Formula	Space group	System	Method	Remark	Result	lab value
ErLuNi2Ga4	Amm2	-	r2SCAN	-	magnetic moment 0.4 μB/atom	-
wolframite-type scandium tantalate	-	-	HSE06	-	lattice constant a 4.808 Å; lattice constant b 5.693 Å; lattice constant c 5.116 Å; density 6.877 g/cm³; mean distance to the nearest neighbour 1.953 Å	-
Na2BiSbO4	C2	-	r2SCAN+D3(BJ)	-	mean electronic relative permittivity 4.439; long-wavelength refractive index (mean over directions) 2.107	-
Co2AgCu3	P4/mmm	on the lattice of Pt2AgCu3	r2SCAN	-	density of states within about 0.2 eV of the Fermi level 0.462 states/eV per atom; spin polarisation near the Fermi level -35.98 %; largest spin moment on one atom 1.934 μB	-
Ta4Al23	P63/mmc	-	PBEsol	-	elastic constant C44 45.14 GPa; Poisson's ratio (Hill average) 0.260; longitudinal speed of sound in a polycrystal 6.152 km/s; transverse speed of sound in a polycrystal 3.503 km/s; elastic Debye temperature 450.0 K	-
Ti2InN	R3m	-	optPBE-vdW	-	volume 15 Å³/atom	-
Ge3SeTe2	Pmmn	-	BEEF-vdW	-	calculated band gap 0.6 eV	-
Ru6CoAl	Pm-3	-	GAM	-	calculated band gap 0.0 eV	-
ScTiPbN	P-6m2	-	TM	doubtful: it includes the strain energy of another functional's geometry	formation energy -1.1 eV/atom	-
AgAlOSe	P4/nmm	-	r2SCAN+rVV10	-	density of states within about 0.2 eV of the Fermi level 0.123 states/eV per atom	-
cuprous ferrite	C2/m	+2.4% (001) biaxial strain	PBEsol	-	lattice constant a 5.410 Å; lattice constant b 2.979 Å; lattice constant c 5.899 Å; density 5.558 g/cm³; mean distance to the nearest neighbour 1.857 Å; shortest distance from O to its first shell of neighbours 1.810 Å	CuFeO2 (C2/m): b = 3.04 Å (4 K, neutron powder diffraction, on the paper's own axes); unstrained CuFeO2 (delafossite, R-3m): density 5.41 g/cm³ (natural mineral)
La2CdZnAs2O2	P-4m2	-	sX-LDA	-	calculated band gap 1.5 eV	-
Y5O7	C2/m	-	r2SCAN	-	shortest distance from Y to its first shell of neighbours 2.211 Å; longest distance from Y to its first shell of neighbours 2.502 Å	-
Au2Ag2In	C2/c	-	HSE06	-	volume 18 Å³/atom	-
Ca3NiMnO6	R-3c	-	HSE06	not the ground state	calculated band gap 4.1 eV	-
Cd4HgS4Te	Cm	+0.8% biaxial strain in the (001) plane	SevenNet-0+D3(BJ) (machine-learned potential)	-	volume 27 Å³/atom	-
Ni6Al5Si	Cmmm	-	HSE06	-	volume 12 Å³/atom	-
Ac2SiBr2	P-3m1	-	rev-vdW-DF2	-	formation energy -1.5 eV/atom	-
FePd2PtNi4	P2/m	-	PBEsol	doubtful: it relaxed to a cell whose proportions differ from the given one's by over 8%	density of states within about 0.4 eV of the Fermi level 1.157 states/eV per atom; spin polarisation near the Fermi level -48.80 %; largest spin moment on one atom 3.135 μB; energy relative to the Pmmm order 3.037 meV/atom	-
cadmium indate	R3m	-	HSE06	-	elastic constant C33 230.6 GPa; elastic constant C44 43.26 GPa; Poisson's ratio (Hill average) 0.347; longitudinal speed of sound in a polycrystal 5.563 km/s; transverse speed of sound in a polycrystal 2.694 km/s; elastic Debye temperature 375.4 K	-
TiNi3Au2	Cmmm	using the TiPd3Au2 cell parameters	r2SCAN	-	calculated band gap 0.0 eV	-
Cs5KP2	P-6m2	-	SevenNet-0 (machine-learned potential)	-	volume 45 Å³/atom	-
Co2NiGa	P4/mmm	magnetic configuration: parallel	LDA	-	magnetic moment 0.7 μB/atom	-
WRu4Al3	Cmmm	-	PET-MAD-S 1.6 (machine-learned potential)	without LO-TO splitting	highest zone-center phonon 363 cm-1	-
Na2SnCl4	Cmmm	-	PET-OMat-S (machine-learned potential)	-	formation energy -1.6 eV/atom	-
Pd2BiTe3	P-3m1	-	TPSS	-	calculated band gap 0.0 eV	-
CaPtN	P42/mmc	-	PBEsol	without LO-TO splitting	highest zone-center phonon 911 cm-1	-
Y2Sc2O	P4/mmm	pressurized to 8 GPa	LAK	-	calculated band gap 0.0 eV	-
C2H4O2SSe	Pc	-	PET-OMat-S+D3(BJ) (machine-learned potential)	without LO-TO splitting	highest zone-center phonon 3118 cm-1	-
In2Ga2SSe3	Pm	-1.2% (001) biaxial strain	N12-SX	-	calculated smallest direct gap 1.927 eV	-
zinc selenide	P63mc	uniaxially strained by -1.6% along [11-20]	PBEsol	-	calculated smallest direct gap 1.192 eV	unstrained ZnSe (F-43m): band gap 2.7 eV (bulk)
potassium tellurate	I4/mmm	using the Rb2TeO4 cell parameters	HSE06	-	calculated smallest direct gap 3.288 eV	-